Compound & Space group & Method & Remark & Result & measured \\
\hline
Sn$_3$Ni$_2$Ce$_{12}$ & I4/mmm, tetragonal & DFT-r2SCAN & - & maximum local moment m$_{max}$ 1.18 Bohr magnetons; magnetic polarization J 0.43 T; unsigned degree of spin polarisation at E$_F$ 36 %; FM stabilisation energy against the most favourable competing order 30 meV per magnetic atom & - \\
CrHgBaF$_4$ & Cccm, orthorhombic & r2SCAN+U & - & maximum local moment m$_{max}$ 2.91 Bohr magnetons; magnetic polarization J 0.00 T; FM stabilisation energy against the most favourable competing order -1 meV per magnetic atom & - \\
OsSrOF$_4$ & C2/c, monoclinic & DFT-r2SCAN & - & maximum local moment m$_{max}$ 0.58 Bohr magnetons; magnetic polarization J 0.00 T; FM stabilisation energy against the most favourable competing order -85 meV per magnetic atom & - \\
Cs2AgNiF6 & Cmmm & r2SCAN+U & - & maximum local moment m$_{max}$ 1.68 Bohr magnetons; magnetic polarization J 0.00 T; FM stabilisation energy against the most favourable competing order -84 meV per magnetic atom & - \\
Rh2Pt5B & P-6m2 & DFT-r2SCAN & - & maximum local moment m$_{max}$ 0.09 Bohr magnetons; magnetic polarization J 0.05 T; unsigned degree of spin polarisation at E$_F$ 6 %; FM stabilisation energy against the most favourable competing order 0.0 meV per magnetic atom & - \\
KNiCl3 & Pm-3m & r2SCAN+U+rVV10 & - & maximum local moment m$_{max}$ 1.63 Bohr magnetons; magnetic polarization J 0.00 T; FM stabilisation energy against the most favourable competing order -149.3 meV per magnetic atom & - \\
FeMn$_2$Cl$_6$ & Pnnm, orthorhombic & r2SCAN+U+rVV10 & - & maximum local moment m$_{max}$ 4.47 Bohr magnetons; magnetic polarization J 0.00 T; FM stabilisation energy against the most favourable competing order -35 meV per magnetic atom & - \\
chromium(IV) fluoride (CrF$_4$) & P2$_1$/c, monoclinic & r2SCAN+U & - & maximum local moment m$_{max}$ 1.59 Bohr magnetons; magnetic polarization J 0.00 T; FM stabilisation energy against the most favourable competing order -2 meV per magnetic atom & - \\
VIrO$_4$ & P2/c, monoclinic & DFT-r2SCAN & - & maximum local moment m$_{max}$ 0.50 Bohr magnetons; magnetic polarization J 0.01 T & - \\
MoCrO$_4$ & Pc, monoclinic & r2SCAN+U & - & maximum local moment m$_{max}$ 2.45 Bohr magnetons; magnetic polarization J 0.74 T; FM stabilisation energy against the most favourable competing order 10 meV per magnetic atom & - \\
manganese monoxide (MnO) & I-4m2, tetragonal & DFT-r2SCAN & - & maximum local moment m$_{max}$ 3.86 Bohr magnetons; magnetic polarization J 0.00 T; FM stabilisation energy against the most favourable competing order -276.8 meV per magnetic atom & MnO (Fm-3m): ordered moment 5 μB (for Mn, neutron diffraction) \\
manganese dichloride (MnCl$_2$) & Pn-3m, cubic & r2SCAN+U & - & maximum local moment m$_{max}$ 4.33 Bohr magnetons; magnetic polarization J 0.00 T; FM stabilisation energy against the most favourable competing order -44 meV per magnetic atom & - \\
NbRb$_2$Cl$_6$ & I4/mmm, tetragonal & DFT-r2SCAN & - & maximum local moment m$_{max}$ 0.62 Bohr magnetons; magnetic polarization J 0.00 T; FM stabilisation energy against the most favourable competing order -3 meV per magnetic atom & - \\
Gd3Ir2In3Bi & P-6 & DFT-r2SCAN & - & maximum local moment m$_{max}$ 7.10 Bohr magnetons; magnetic polarization J 1.20 T; unsigned degree of spin polarisation at E$_F$ 11 %; FM stabilisation energy against the most favourable competing order 1 meV per magnetic atom & - \\
VFe$_3$O$_6$ & Cm, monoclinic & r2SCAN+U+rVV10 & the magnetic order is undecided & maximum local moment m$_{max}$ 3.90 Bohr magnetons; magnetic polarization J 0.32 T; FM stabilisation energy against the most favourable competing order -200 meV per magnetic atom & - \\
Fe$_2$Tl$_3$Br$_2$Cl$_7$ & C2/m, monoclinic & r2SCAN+U+rVV10 & - & maximum local moment m$_{max}$ 3.93 Bohr magnetons; magnetic polarization J 0.00 T; FM stabilisation energy against the most favourable competing order -73.6 meV per magnetic atom & - \\
Cr$_2$Lu$_2$O$_7$ & P4$_1$2$_1$2, tetragonal & r2SCAN+U & the magnetic order is undecided & maximum local moment m$_{max}$ 1.55 Bohr magnetons; magnetic polarization J 0.33 T & - \\
BaSrTcO4 & P4/nmm & r2SCAN+rVV10 & - & maximum local moment m$_{max}$ 1.49 Bohr magnetons; magnetic polarization J 0.00 T; FM stabilisation energy against the most favourable competing order -302 meV per magnetic atom & - \\
TcMnI$_2$Br$_4$ & P1, triclinic & r2SCAN+U & the magnetic order is undecided & maximum local moment m$_{max}$ 4.53 Bohr magnetons; magnetic polarization J 0.00 T; FM stabilisation energy against the most favourable competing order -12.3 meV per magnetic atom & - \\
GaCdGd & P-62m, hexagonal & DFT-r2SCAN & - & maximum local moment m$_{max}$ 7.20 Bohr magnetons; unsigned degree of spin polarisation at E$_F$ 10 % & - \\
SnCo$_2$Fe$_2$Ti$_3$ & R-3m, rhombohedral & DFT-PBEsol & - & maximum local moment m$_{max}$ 0.79 Bohr magnetons; magnetic polarization J 0.22 T; unsigned degree of spin polarisation at E$_F$ 100 %; FM stabilisation energy against the most favourable competing order 7 meV per magnetic atom & - \\
NiMn$_2$B$_2$O$_6$ & Pnnm, orthorhombic & r2SCAN+U & the magnetic order is undecided & maximum local moment m$_{max}$ 4.25 Bohr magnetons; magnetic polarization J 0.21 T; FM stabilisation energy against the most favourable competing order -18 meV per magnetic atom & - \\
Be$_3$Co$_8$Ti$_5$ & Pm-3m, cubic & DFT-r2SCAN & - & maximum local moment m$_{max}$ 0.61 Bohr magnetons; magnetic polarization J 0.13 T; unsigned degree of spin polarisation at E$_F$ 92 % & - \\
Ni$_7$Y$_{12}$ & Im-3, cubic & DFT-r2SCAN & - & maximum local moment m$_{max}$ 0.19 Bohr magnetons; magnetic polarization J 0.11 T; unsigned degree of spin polarisation at E$_F$ 15 %; FM stabilisation energy against the most favourable competing order 57 meV per magnetic atom & - \\
Co2TeSe & P-6m2 & r2SCAN+rVV10 & - & maximum local moment m$_{max}$ 1.54 Bohr magnetons; magnetic polarization J 0.48 T; unsigned degree of spin polarisation at E$_F$ 10 %; FM stabilisation energy against the most favourable competing order 12 meV per magnetic atom & - \\
alpha-VNaO$_2$ & - & r2SCAN+rVV10 & - & maximum local moment m$_{max}$ 1.44 Bohr magnetons; magnetic polarization J 0.00 T; FM stabilisation energy against the most favourable competing order -35 meV per magnetic atom & VNaO2 (C2/m): ordered moment 0.98 μB (powder, for V) \\
IrZnLi$_4$O$_6$ & C2, monoclinic & DFT-r2SCAN & - & maximum local moment m$_{max}$ 1.13 Bohr magnetons; magnetic polarization J 0.00 T; FM stabilisation energy against the most favourable competing order -50 meV per magnetic atom & - \\
dicobalt phosphide (Co$_2$P) & Pnma, orthorhombic & DFT-r2SCAN & - & maximum local moment m$_{max}$ 1.23 Bohr magnetons; magnetic polarization J 0.00 T; unsigned degree of spin polarisation at E$_F$ 0.0 %; FM stabilisation energy against the most favourable competing order -29 meV per magnetic atom & - \\
VTlHBr$_2$ & Pmn2$_1$, orthorhombic & r2SCAN+U+rVV10 & - & maximum local moment m$_{max}$ 1.89 Bohr magnetons; magnetic polarization J 0.00 T; FM stabilisation energy against the most favourable competing order -186 meV per magnetic atom & - \\
EuSF & P4/nmm, tetragonal & DFT-r2SCAN & - & maximum local moment m$_{max}$ 6.28 Bohr magnetons; magnetic polarization J 1.32 T; unsigned degree of spin polarisation at E$_F$ 98 %; FM stabilisation energy against the most favourable competing order 4 meV per magnetic atom & - \\
PbMnO3 & R-3m & r2SCAN+U & - & maximum local moment m$_{max}$ 2.58 Bohr magnetons; magnetic polarization J 0.52 T; FM stabilisation energy against the most favourable competing order 3 meV per magnetic atom & - \\
Ti$_3$Rb$_4$F$_{13}$ & I-4m2, tetragonal & r2SCAN+U & the magnetic order is undecided & maximum local moment m$_{max}$ 0.72 Bohr magnetons; magnetic polarization J 0.10 T; FM stabilisation energy against the most favourable competing order 0.0 meV per magnetic atom & - \\